Calculated properties

[HSE06 hybrid DFT] indium oxide (In2O3) (P6_3/mmc): calculated bandgap = 2.19 eV; vs experiment: In2O3 (bixbyite, Ia-3): optical gap 3.71 eV
[r2SCAN meta-GGA] ordered Al0.5Ga0.5Se0.5S0.5 (Pm) (remark: doubtful: it includes the strain energy of another functional's geometry): energy of mixing ΔE_mix (reference states: Ga2SeS and Al2SeS, both in space group P2/m) = -24.23 meV/atom
[r2SCANh] ordered Sn0.125Ge0.125Si0.75 (P-42m), +1.2% biaxial strain in the (001) plane: calculated minimum vertical band gap = 0.816 eV
[DFT (PBEsol)] Ti3VC2Sb2 (P3m1): incompressibility = 157 GPa
[DFT (PBEsol)] B4N2AsP (Pm), at 4.5 GPa: N(E) within ~0.2 eV of EF = 0.042 states/eV per atom
[DFT (PBEsol)] Hf3Ti6CN2 (C2/m): ΔEf = -0.90 eV atom⁻¹
[MS1] ordered TaW0.5Mo0.5P2 (Amm2): N(E) within ~0.2 eV of EF = 0.362 states/eV per atom
[HSE06 hybrid DFT] ZnTl2 (I4/mcm): ΔEf = 0.07 eV atom⁻¹
[HSE06 hybrid DFT] MnP-type palladium monogermanide: calculated bandgap = 0.00 eV
[PET-OMat-S (machine-learned potential)] Ti2Ag2NiCuZn2 (P-4m2) (remark: without LO-TO splitting): highest phonon wavenumber at q = 0 (without LO–TO splitting) = 246 cm-1
[r2SCAN+D3(BJ)] NICl (P-1): a = 4.217 Å, unit-cell edge length b = 6.646 Å, c-axis lattice parameter = 7.320 Å, volumetric mass density = 3.087 g/cc, mean nearest-neighbour distance = 2.077 Å, average distance from I to its 2 nearest neighbors = 2.570 Å
[HSE06 hybrid DFT] chalcopyrite CuInSe2 (I-42d): volume = 24.9 Å^3/atom; vs experiment: volume 24.24 Å³/atom (diffraction)